DFT results

ZrCa₆O₈ [Fm3̄m]
functional: Boltzmann equation in r²SCAN
share of the lattice thermal conductivity that is tunnelling between modes at 300 K by the Boltzmann equation in r2SCAN: 5.56 %
ratio of the best direction's lattice thermal conductivity to the worst's at 300 K by the Boltzmann equation in r2SCAN: 1.00
lattice thermal conductivity in its worst direction at 300 K by the Boltzmann equation in r2SCAN: 7.47 W/(m K)
mean width of the phonons, as a share of their frequency, at 300 K by the Boltzmann equation in r2SCAN: 1.94 %
mean lattice thermal conductivity at 300 K by the Boltzmann equation in r2SCAN: 7.47 W/(m K)

Tl2InGaTe4 [P42/mcm]
functional: Boltzmann equation in r²SCAN+rVV10
share of the lattice thermal conductivity that is tunnelling between modes at 300 K by the Boltzmann equation in r2SCAN: 16.31 %
ratio of the best direction's lattice thermal conductivity to the worst's at 300 K by the Boltzmann equation in r2SCAN: 3.70
lattice thermal conductivity in its worst direction at 300 K by the Boltzmann equation in r2SCAN: 0.29 W/(m K)
mean width of the phonons, as a share of their frequency, at 300 K by the Boltzmann equation in r2SCAN: 7.37 %
mean lattice thermal conductivity at 300 K by the Boltzmann equation in r2SCAN: 0.55 W/(m K)

BiLa₃O₇ [Cmcm]
functional: Boltzmann equation in r²SCAN
share of the lattice thermal conductivity that is tunnelling between modes at 300 K by the Boltzmann equation in r2SCAN: 14.86 %
ratio of the best direction's lattice thermal conductivity to the worst's at 300 K by the Boltzmann equation in r2SCAN: 1.69
lattice thermal conductivity in its worst direction at 300 K by the Boltzmann equation in r2SCAN: 2.43 W/(m K)
mean width of the phonons, as a share of their frequency, at 300 K by the Boltzmann equation in r2SCAN: 4.53 %
mean lattice thermal conductivity in r2SCAN at 300 K: 3.2 W/(m K)

InSbSe [Pm]
functional: Boltzmann equation in r²SCAN+rVV10
share of the lattice thermal conductivity that is tunnelling between modes at 300 K by the Boltzmann equation in r2SCAN: 0.87 %
ratio of the best direction's lattice thermal conductivity to the worst's at 300 K by the Boltzmann equation in r2SCAN: 8.04
lattice thermal conductivity in its worst direction at 300 K by the Boltzmann equation in r2SCAN: 0.87 W/(m K)
mean width of the phonons, as a share of their frequency, at 300 K by the Boltzmann equation in r2SCAN: 0.94 %
mean lattice thermal conductivity at 300 K by the Boltzmann equation in r2SCAN: 3.30 W/(m K)

V₂MnK₂O₇ [C2/c]
functional: Boltzmann equation in r²SCAN+rVV10
share of the lattice thermal conductivity that is tunnelling between modes at 300 K by the Boltzmann equation in r2SCAN: 40.72 %
mean width of the phonons, as a share of their frequency, at 300 K by the Boltzmann equation in r2SCAN: 5.38 %

AlSb
functional: Boltzmann equation in r²SCAN+rVV10
share of the lattice thermal conductivity that is tunnelling between modes at 300 K by the Boltzmann equation in r2SCAN: 1.00 %
ratio of the best direction's lattice thermal conductivity to the worst's at 300 K by the Boltzmann equation in r2SCAN: 1.00
lattice thermal conductivity in its worst direction at 300 K by the Boltzmann equation in r2SCAN: 56.30 W/(m K)
mean width of the phonons, as a share of their frequency, at 300 K by the Boltzmann equation in r2SCAN: 0.20 %
mean lattice thermal conductivity at 300 K by the Boltzmann equation in r2SCAN: 56.30 W/(m K)
measured: thermal conductivity = 60 W/(m K) (298 K, undoped)

Ga₆La₄O₁₅ [Ima2]
functional: Boltzmann equation in r²SCAN
share of the lattice thermal conductivity that is tunnelling between modes at 300 K by the Boltzmann equation in r2SCAN: 55.43 %
mean width of the phonons, as a share of their frequency, in r2SCAN at 300 K: 4.8 %

GeO [P2₁2₁2₁]
functional: Boltzmann equation in r²SCAN
share of the lattice thermal conductivity that is tunnelling between modes at 300 K by the Boltzmann equation in r2SCAN: 9.02 %
ratio of the best direction's lattice thermal conductivity to the worst's at 300 K by the Boltzmann equation in r2SCAN: 1.06
lattice thermal conductivity in its worst direction at 300 K by the Boltzmann equation in r2SCAN: 2.58 W/(m K)
mean width of the phonons, as a share of their frequency, at 300 K by the Boltzmann equation in r2SCAN: 2.81 %
mean lattice thermal conductivity in r2SCAN at 300 K: 2.64 W/(m K)

Sc₂Zn₂O₅ [R3m]
functional: Boltzmann equation in r²SCAN
share of the lattice thermal conductivity that is tunnelling between modes at 300 K by the Boltzmann equation in r2SCAN: 3.43 %
ratio of the best direction's lattice thermal conductivity to the worst's at 300 K by the Boltzmann equation in r2SCAN: 1.45
lattice thermal conductivity in its worst direction at 300 K by the Boltzmann equation in r2SCAN: 8.13 W/(m K)
mean width of the phonons, as a share of their frequency, at 300 K by the Boltzmann equation in r2SCAN: 2.60 %
mean lattice thermal conductivity at 300 K by the Boltzmann equation in r2SCAN: 10.57 W/(m K)

Cu2In2Te3S [C2]
functional: Boltzmann equation in r²SCAN+rVV10
share of the lattice thermal conductivity that is tunnelling between modes at 300 K by the Boltzmann equation in r2SCAN: 1.27 %
ratio of the best direction's lattice thermal conductivity to the worst's at 300 K by the Boltzmann equation in r2SCAN: 1.08
lattice thermal conductivity in its worst direction at 300 K by the Boltzmann equation in r2SCAN: 5.40 W/(m K)
mean width of the phonons, as a share of their frequency, at 300 K by the Boltzmann equation in r2SCAN: 1.62 %
mean lattice thermal conductivity in r2SCAN with dispersion forces at 300 K: 5.6 W/(m K)

alpha-AlAsO₄
functional: Boltzmann equation in r²SCAN
share of the lattice thermal conductivity that is tunnelling between modes at 300 K by the Boltzmann equation in r2SCAN: 9.00 %
ratio of the best direction's lattice thermal conductivity to the worst's at 300 K by the Boltzmann equation in r2SCAN: 2.17
lattice thermal conductivity in its worst direction at 300 K by the Boltzmann equation in r2SCAN: 3.38 W/(m K)
mean width of the phonons, as a share of their frequency, at 300 K by the Boltzmann equation in r2SCAN: 1.90 %
mean lattice thermal conductivity at 300 K by the Boltzmann equation in r2SCAN: 4.70 W/(m K)
mean lattice thermal conductivity in r2SCAN at 300 K in grains of 20 nm: 2.3 W/(m K)

Cr₂AlGa₂La₃O₁₂ [I4̄2d]
functional: Boltzmann equation in r²SCAN
share of the lattice thermal conductivity that is tunnelling between modes at 300 K by the Boltzmann equation in r2SCAN: 9.30 %
mean width of the phonons, as a share of their frequency, at 300 K by the Boltzmann equation in r2SCAN: 1.22 %

Mg3V2O8 [Cmce]
functional: Boltzmann equation in r²SCAN
share of the lattice thermal conductivity that is tunnelling between modes at 300 K by the Boltzmann equation in r2SCAN: 6.22 %
ratio of the best direction's lattice thermal conductivity to the worst's at 300 K by the Boltzmann equation in r2SCAN: 1.22
lattice thermal conductivity in its worst direction at 300 K by the Boltzmann equation in r2SCAN: 8.65 W/(m K)
mean width of the phonons, as a share of their frequency, at 300 K by the Boltzmann equation in r2SCAN: 1.43 %
mean lattice thermal conductivity in r2SCAN at 300 K: 9.5 W/(m K)

MgSi₂P₂Cl₂ [R3̄m]
functional: Boltzmann equation in r²SCAN+rVV10
share of the lattice thermal conductivity that is tunnelling between modes at 300 K by the Boltzmann equation in r2SCAN: 1.00 %
mean width of the phonons, as a share of their frequency, in r2SCAN with dispersion forces at 300 K: 1.1 %
mean lattice thermal conductivity at 300 K by the Boltzmann equation in r2SCAN: 28.19 W/(m K)

2H-MoTe2 [P63/mmc]
functional: Boltzmann equation in r²SCAN+rVV10
share of the lattice thermal conductivity that is tunnelling between modes at 300 K by the Boltzmann equation in r2SCAN: 0.13 %
ratio of the best direction's lattice thermal conductivity to the worst's at 300 K by the Boltzmann equation in r2SCAN: 10.85
lattice thermal conductivity in its worst direction at 300 K by the Boltzmann equation in r2SCAN: 2.41 W/(m K)
mean width of the phonons, as a share of their frequency, at 300 K by the Boltzmann equation in r2SCAN: 0.39 %
mean lattice thermal conductivity at 300 K by the Boltzmann equation in r2SCAN: 18.23 W/(m K)
measured: thermal conductivity = 19 W/(m K) (single crystal, in the basal plane, 300 K, beam-offset TDTR)

ordered InAs₀.₅P₀.₅ [P4̄m2]
functional: Boltzmann equation in r²SCAN+rVV10
share of the lattice thermal conductivity that is tunnelling between modes at 300 K by the Boltzmann equation in r2SCAN: 0.00 %
ratio of the best direction's lattice thermal conductivity to the worst's at 300 K by the Boltzmann equation in r2SCAN: 1.07
lattice thermal conductivity in its worst direction at 300 K by the Boltzmann equation in r2SCAN: 36.00 W/(m K)
mean width of the phonons, as a share of their frequency, at 300 K by the Boltzmann equation in r2SCAN: 0.80 %
mean lattice thermal conductivity in r2SCAN with dispersion forces at 300 K: 37.8 W/(m K)